DFT results

DFT (PBEsol) run on Ba2Sr2Li3AgAs4 (Imm2) finished: mean distance from Sr to its 12 nearest neighbours = 3.341 Å
OFR2 run on molybdenum (Fddd) finished: volume = 15.7 Å³ per atom [observed: Mo (Im-3m): volume = 15.58 Å³/atom (diffraction)]
DFT-LDA run on tantalum(II) oxide (P4/nmm) finished: volume = 11.0 Å³ per atom [observed: TaO (Fm-3m): volume = 10.50 Å³/atom (diffraction)]
HSE06+D3(BJ) run on HfZrPtS6 (P3m1), +2.25% biaxial strain in the (0001) plane (remark: without LO-TO splitting) finished: top optical phonon = 359 cm⁻¹
SevenNet-0 (machine-learned potential) run on cesium lanthanum thallium iodide CsLaTl2I6 (R3) finished: volume = 54.5 Å³ per atom
rev-vdW-DF2 run on lutetium scandium zirconium phosphide Lu2ScZrP4 (P2/m) finished: density of states within about 0.2 eV of the Fermi level = 0.223 states/eV per atom
DFT (PBEsol) run on intermetallic CuAl7 (C2/m) finished: volume = 15.4 Å³ per atom
r2SCAN meta-GGA run on Zn3CdSSe2Te (P1) finished: hole mass (harmonic mean over directions) = 0.290 m_e, shear modulus (Hill average) = 24.99 GPa, Young's modulus (Hill average) = 65.77 GPa, highest zone-centre vibration of the computed cell = 287.6 cm⁻¹, energy of mixing from Zn4SSe2Te and Cd4SSe2Te in the I-4 structure = 7.358 meV/atom, Poisson's ratio (Hill average) = 0.316